Gd4Zn5Ge6 (Cmc21): theory against experiment

Volume: calculated: PBE+U 20.74 Å³/atom; DFT (r2SCAN) 20.23 Å³/atom | measured: 20.38 Å³/atom (diffraction)